According to r²SCAN, Nb5HfC6 (space group C2/m) has a volume per atom of 11.4 Å³/atom.

According to r²SCAN, TaCoB2 (space group Pnma) has a volume per atom of 9.4 Å³/atom.

At the HSE06 level, VCaSiO5 (space group P21/c) shows a volume per atom of 11.3 Å³/atom.

At the r²SCAN level, dilead molybdate (space group C2/m) shows a volume per atom of 17.5 Å³/atom. Experiment gives it a volume of 16.98 Å³/atom (diffraction).

At the r2SCAN+U level, V3CoO8 (space group Iba2) shows a volume per atom of 12.3 Å³/atom.

At the r2SCAN+U+rVV10 level, titanium(III) fluoride (space group C2/c) shows a volume per atom of 12.9 Å³/atom. As measured, TiF3 (R-3c) has a volume of 14.53 Å³/atom (diffraction).

According to r²SCAN, half-Heusler NiMnSb has a volume per atom of 17.1 Å³/atom. Experiment gives it a volume of 17.23 Å³/atom (diffraction).

According to r²SCAN, Co11Mn4Ge5 (space group R-3m) has a volume per atom of 11.5 Å³/atom.

At the HSE06 level, Gd2BaO4 (space group Pnma) shows a volume per atom of 16.1 Å³/atom.

According to r2SCAN+rVV10, NbSbTe (space group C2/m) has a volume per atom of 23.9 Å³/atom.

At the PBEsol level, zinc-blende iron mononitride (space group F-43m) shows a volume per atom of 9.1 Å³/atom. Experimentally, it has a volume of 9.99 Å³/atom (diffraction).

According to r²SCAN, CdCu2SiTeS3 (space group Cm) has a volume per atom of 21.1 Å³/atom.

According to r2SCAN+rVV10, AlSb2S4Br (space group C2/m) has a volume per atom of 23.0 Å³/atom.

At the r²SCAN level, InV2C (space group P63/mmc) shows a volume per atom of 13.2 Å³/atom.

According to r2SCAN+rVV10, strontium fluorosilicate (space group R-3m) has a volume per atom of 11.4 Å³/atom.

At the r²SCAN level, Th2NiSi2 (space group C2/m) shows a volume per atom of 20.9 Å³/atom.

According to r2SCAN+rVV10, Sc2AsSe (space group P63/mmc) has a volume per atom of 20.4 Å³/atom.

At the r²SCAN level, HoMgNi2As2 (space group P63/mmc) shows a volume per atom of 16.6 Å³/atom.

According to r²SCAN, anti-ThCr2Si2-type BiLa2O2 has a volume per atom of 23.7 Å³/atom.

According to r2SCAN+rVV10, In4As3Te (space group I-42m) has a volume per atom of 31.1 Å³/atom.

At the r²SCAN level, o-Ni4B3 shows a volume per atom of 8.2 Å³/atom. Experimentally, Ni4B3 (Pnma) has a volume of 8.36 Å³/atom (diffraction).

At the r²SCAN level, AlBa3Sb3 (space group Cmce) shows a volume per atom of 39.2 Å³/atom.

At the r²SCAN level, CuAu-ordered GaInP2 (space group P-4m2) shows a volume per atom of 22.9 Å³/atom.

According to r²SCAN, YCo2Ga3 (space group P6/mmm) has a volume per atom of 15.5 Å³/atom.

According to r2SCAN+U+rVV10, V6Cu7O19 (space group P-1) has a volume per atom of 10.6 Å³/atom.

According to r²SCAN, AlNi6Ge (space group Fm-3m) has a volume per atom of 11.0 Å³/atom.

At the r2SCAN+U level, inverse spinel cobalt ferrite (space group Imma) shows a volume per atom of 10.6 Å³/atom.

According to r2SCAN+rVV10, diphosphorus trisulfide (space group C2/m) has a volume per atom of 20.2 Å³/atom.

According to r²SCAN, Cr11K3S18 (space group C2/m) has a volume per atom of 18.9 Å³/atom.

At the r2SCAN+rVV10 level, NiTaTe2 (space group Pmna) shows a volume per atom of 22.6 Å³/atom.

According to r²SCAN, AgSn2Te3 (space group Immm) has a volume per atom of 29.2 Å³/atom.

At the r²SCAN level, Cr2MoV8 (space group C2/m) shows a volume per atom of 13.2 Å³/atom.